YGa$_2$ [P6/mmm, no. 191] was studied in vdW-DF-C09, where its volume equals 20.4 Å³ per atom. In the lab, it shows a volume of 21.05 Å³/atom (diffraction).